1. magnesium tantalum antimonide MgTaSb (No. 129): PBEsol (remark: without LO-TO splitting) maximum zone-center phonon frequency (no LO-TO splitting) 253 cm-1
2. calcium zinc telluride CaZnTe2 (No. 162): PET-OMat-S (machine-learned potential) (remark: doubtful: the cell and its end members may not have kept one structure) CaTe–ZnTe mixing energy (P63/mmc endmembers as reference) 79.37 meV per atom
3. Ti-Re-Ni compound Ti3ReNi2 (No. 123): r2SCAN cell volume per atom 14.0 Å³ per atom
4. MgSbAs (No. 33): WC average electron effective mass 0.41 m_0
5. Na4Pt2S2TeSe (Cm): PET-OMAD-S (machine-learned potential) cell volume per atom 22.4 Å³ per atom
6. gold indium antimonide Au3InSb2 (No. 139), sheared by +1.8% between the [100] and [001] axes: HSE06 DOS within ~0.2 eV of EF 0.313 states/eV per atom
7. TeO3 (No. 182): optB88-vdW (remark: doubtful: the gap is so narrow that the bands may be crossed or inverted) calculated lowest direct bandgap 0.212 eV
8. cobalt aluminum boride Co3Al2B2 (No. 65): PET-OMat-S (machine-learned potential) bulk modulus B 190 GPa
9. francium gold sulfide FrAu3S2 (No. 164): TM hole effective mass (harmonic mean over directions) 0.427 m_0
10. Hg3Cd2S3Se2 (No. 44): HSEsol calculated energy band gap 0.68 eV
11. Ta-Pd-Cu compound TaPdCu4 (No. 216): PBEsol Drude ħω_p (rms average over x, y and z) 3.927 eV, directionally averaged resistivity–mean free path product 10.67 10⁻¹⁶ Ω m², VRH Poisson's ratio 0.305, polycrystalline longitudinal elastic wave velocity vl 5.265 km/s, transverse wave speed cT in a polycrystalline solid 2.789 km/s, θD from the mean sound velocity 398.5 K
12. lithium yttrium sulfide LiYS2 (No. 160): r2SCAN average electron effective mass 0.73 m_0
13. KVBrCl5 (Imm2): HSE06 formation energy -1.27 eV atom⁻¹
14. 2H-SnS2 (No. 164): PET-OMAD-S+D3(BJ) (machine-learned potential) directionally averaged lattice thermal conductivity κL at 300 K 9.953 W/m-K, lattice thermal conductivity perpendicular to the c axis at 300 K 13.55 W/m-K, κL along the c axis at 300 K 2.748 W/m-K, average κL at 300 K (isotopically pure) 10.23 W/m-K; vs lab value: SnS2 (P-3m1): thermal conductivity = 3.45 W/(m K) (nanostructure, 16 nm, in the basal plane, 295 K, microfabricated thermoelectric measurement platform)
15. RbNa2TeH (P4/mmm): HSE06 density 3.194 g/cm3, mean nearest-neighbour (NN) spacing 2.759 Å, unit-cell edge length a 5.050 Å, lattice parameter c 5.303 Å, ⟨dNN⟩ (Na site, 2-fold coordination) 2.525 Å
16. GeSn2Se2Te (No. 156): PET-OMAD-S (machine-learned potential) formation energy -0.32 eV atom⁻¹
17. La-Sc-Rh-Zn compound La2ScRhZn2 (No. 139): r2SCAN formation energy -0.43 eV atom⁻¹
18. Na2GeMoN4 (No. 82): HSE06 calculated energy band gap 2.93 eV
19. titanium gallium carbide Ti2GaC (No. 160): HSE12s cell volume per atom 13.5 Å³ per atom
20. Ga5PAs2Sb2 (No. 44): r2SCAN hole effective mass (harmonic mean over directions) 0.102 m_0
21. Mg-Zr-Li compound Mg2Zr2Li (No. 139): HSE12 (remark: doubtful: it relaxed to a cell whose proportions differ from the given one's by over 8%) cell volume per atom 20.8 Å³ per atom
22. lead scandium ruthenium oxide PbSc2RuO6 (No. 146), +2% (0001) biaxial strain: PBEsol softest optical mode frequency at q = 0 (negative if unstable) 64.01 cm-1
23. rubidium lithium lutetium fluoride Rb2LiLuF6 (No. 225): PBEsol ε(0) 9.2
24. GaAl3N4 (C2/m), -0.5% biaxial strain in the (001) plane: r2SCAN strain energy 0.837 meV per atom, ⟨σ∥⟩ (tension positive) -2.918 GPa
25. Lu2ScSn3O6 (C2/m): HSE06 DOS within ~0.4 eV of EF 0.111 states/eV per atom
26. magnesium mercury zinc selenide MgHg2ZnSe4 (No. 160): HISS θD from the mean sound velocity 197.9 K
27. Au-Ag-Ni-In compound Au2AgNiIn2 (No. 5), +2% (010) biaxial strain: r2SCAN DOS within ~0.2 eV of EF 0.407 states/eV per atom, strain energy 4.410 meV per atom, ⟨σ∥⟩ (tension positive) 1.749 GPa
28. Ti-Pd-Al compound TiPdAl5 (No. 123): PBEsol softest optical mode frequency at q = 0 (negative if unstable) 143.6 cm-1
29. GeBr2 (No. 164): LDA maximum phonon frequency at Γ (simulation cell) 204.9 cm-1
30. strontium ruthenium cadmium hydride SrRuCdH6 (No. 8): rev-vdW-DF2 formation energy -0.28 eV atom⁻¹
31. Be4S3O (No. 215), same cell size and shape as Be4Se3O: r2SCAN softest optical mode frequency at q = 0 (negative if unstable) 73.97 cm-1, mean electronic dielectric constant ε∞ 4.597, long-wavelength refractive index n∞ averaged over polarisation directions 2.144, birefringence (ne − no) 0.000
32. ordered ZnSe0.25Te0.75 (No. 156): r2SCAN density 5.537 g/cm3, mean nearest-neighbour (NN) spacing 2.573 Å, unit-cell edge length a 4.240 Å, lattice parameter c 13.93 Å, ⟨dNN⟩ (Zn site, 4-fold coordination) 2.603 Å